Simulation summary

Task: estimate the HSE06@PBE result for Al2Ga6Se7Te [P3m1, #156] (under biaxial strain of -1% in the (10-10) plane).
Answer: calculated Eg^dir 1.268 eV

Q: What does LDA give for ordered Si0.5Ge2.5N4 [Pm, #6] (+2.4% biaxial strain in (001), no Poisson relaxation)?
A: The calculated Eg^dir is 1.982 eV.

Task: estimate the HSE06@PBE result for Al4S2SeTe [P3m1, #156].
Answer: calculated Eg^dir 1.893 eV

Q: What does PBEsol give for NaLiMg2F6 [Amm2] (-1% biaxial strain in the (100) plane)?
A: The calculated Eg^dir is 7.020 eV.

Task: estimate the HSEsol result for a 2D sheet of germanium selenide (GeSe) (strained -1% along both in-plane axes).
Answer: calculated Eg^dir 1.114 eV

Task: estimate the PBE0@PBE result for BiNa2O6Sb [R3, #146] (under biaxial strain of +1% in the (0001) plane).
Answer: calculated Eg^dir 3.857 eV

Q: What does HSE06@PBE give for AlGaO3 [R3m, #160] (under uniaxial strain of -3% in the [1-100] direction)?
A: The calculated Eg^dir is 3.731 eV.
As measured, AlGaO3 (alloy, R-3c) has a band gap of 6.45 eV (film, XPS energy-loss onset).

Task: estimate the PBE result for beta-N2SZr2 (pressurized to 4.5 GPa).
Answer: calculated Eg^dir 1.654 eV